Formula, Symmetry, experiment, Method, Remark, K/G, Longitudinal elastic wave velocity (vl) [km/s], Transverse speed of sound [km/s], Average acoustic velocity [km/s], ΘD [K], "κL,min [W/m-K]"
Al2ZrSc3, "P4/mmm, no. 123", -, r2SCAN, "metallic, and in good metals electrons carry most of the heat", 1.72, 6.17, 3.53, 3.92, 424, 0.97
Sc6Ni7Al16, Fm-3m, -, r2SCAN, "metallic, and in good metals electrons carry most of the heat", 1.51, 7.40, 4.39, 4.86, 587, 1.5
Ca2Cu3Zn2, C2/m, -, r2SCAN, "metallic, and in good metals electrons carry most of the heat", 2.47, 4.22, 2.16, 2.42, 272, 0.68
DyLiSe2, "R-3m, no. 166", -, r2SCAN, -, 1.64, 3.71, 2.15, 2.39, 250, 0.55
Mn6CaAs4, "P-6m2, no. 187", -, r2SCAN, -, 1.39, 4.67, 2.83, 3.13, 360, 0.86
MgZrIn, Amm2, -, r2SCAN, "metallic, and in good metals electrons carry most of the heat", 1.50, 5.02, 2.98, 3.30, 352, 0.78
Mn3Nb2Hf, "P4/mmm, no. 123", -, r2SCAN, "metallic, and in good metals electrons carry most of the heat", 2.20, 5.67, 3.02, 3.37, 411, 1.1
CaMg3Pd, Cmmm, -, r2SCAN, "metallic, and in good metals electrons carry most of the heat", 1.91, 4.92, 2.73, 3.04, 317, 0.71
ZnGa2Sn2, P4/mbm, -, r2SCAN, "metallic, and in good metals electrons carry most of the heat", 4.07, 3.33, 1.43, 1.62, 170, 0.43
InAuSe2, "P-1, no. 2", -, r2SCAN+rVV10, -, 3.32, 2.35, 1.09, 1.23, 122, 0.28
Cu2CaSr, "R3m, no. 160", -, r2SCAN+rVV10, "metallic, and in good metals electrons carry most of the heat", 2.28, 3.52, 1.85, 2.07, 202, 0.43
uranium nitride, "R-3m, no. 166", "UN (Fm-3m): longitudinal speed of sound 4.8 km/s (corrected to zero porosity, by ultrasonic pulse-echo, on a polycrystal), transverse speed of sound 2.75 km/s (polycrystal, ultrasonic pulse-echo); UN (rock-salt, Fm-3m): Debye temperature 366 K", r2SCAN, "metallic, and in good metals electrons carry most of the heat", 2.06, 4.69, 2.55, 2.84, 345, 0.90
VCsBr3, "P63/mmc, no. 194", -, r2SCAN+U+rVV10, -, 2.04, 2.67, 1.46, 1.62, 154, 0.31
IrRh2Fe2Y2B4, "Fmmm, no. 69", -, r2SCAN, "metallic, and in good metals electrons carry most of the heat", 1.92, 6.34, 3.51, 3.91, 501, 1.4
Ga2ZnCoSr, "P4/mmm, no. 123", -, r2SCAN, "metallic, and in good metals electrons carry most of the heat", 1.96, 4.56, 2.52, 2.80, 309, 0.73
BiAgLa2, "P4/mmm, no. 123", -, r2SCAN+rVV10, "metallic, and in good metals electrons carry most of the heat", 2.61, 3.22, 1.62, 1.82, 174, 0.37
LaIrZn, Pnma, -, r2SCAN, "metallic, and in good metals electrons carry most of the heat", 3.52, 3.65, 1.66, 1.87, 202, 0.51
Sr3GeSe4, "Pmm2, no. 25", -, r2SCAN+rVV10, -, 1.73, 4.16, 2.38, 2.65, 256, 0.53
KYbSe2, R-3m, -, r2SCAN+rVV10, -, 1.73, 3.58, 2.05, 2.27, 223, 0.46
BaPb2C2O6F2, "R-3m, no. 166", -, r2SCAN+rVV10, -, 2.17, 3.82, 2.04, 2.28, 284, 0.77
GaZn2Rh3, "Cmmm, no. 65", -, r2SCAN, "metallic, and in good metals electrons carry most of the heat", 2.19, 5.55, 2.96, 3.30, 415, 1.1
IrMg2Si, "P63/mmc, no. 194", -, r2SCAN, "metallic, and in good metals electrons carry most of the heat", 1.51, 5.72, 3.39, 3.75, 438, 1.1
CoBa3C4, "C2/m, no. 12", -, r2SCAN, "metallic, and in good metals electrons carry most of the heat", 2.41, 3.60, 1.86, 2.08, 224, 0.53
VW4Se10, R3m, -, r2SCAN+rVV10, -, 1.49, 3.35, 2.00, 2.21, 240, 0.54
SmSI-type hafnium nitride chloride, -, -, r2SCAN+rVV10, -, 2.14, 3.57, 1.91, 2.14, 248, 0.62
Bi2Y4Sb, "I-42d, no. 122", -, r2SCAN+rVV10, "metallic, and in good metals electrons carry most of the heat", 2.00, 3.84, 2.10, 2.35, 228, 0.48
Be2Gd2GeO7, "P-421m, no. 113", -, r2SCAN, -, 1.91, 6.59, 3.66, 4.08, 543, 1.5
Ir5Ti4Ca, "P4/mmm, no. 123", -, r2SCAN, "metallic, and in good metals electrons carry most of the heat", 2.39, 4.81, 2.49, 2.79, 331, 0.87
C26H24N2O4, "P-1, no. 2", -, r2SCAN+rVV10, -, 1.98, 3.96, 2.18, 2.43, 348, 1.1
KCoPO4·H2O, "Pc, no. 7", -, r2SCAN+U, -, 2.03, 5.26, 2.87, 3.20, 428, 1.2
FeS2O6, P-1, -, r2SCAN+U, -, 1.77, 4.65, 2.64, 2.93, 359, 0.93
Bi2Ba2O2Te3, "C2/m, no. 12", -, r2SCAN+rVV10, -, 1.71, 3.09, 1.77, 1.97, 188, 0.38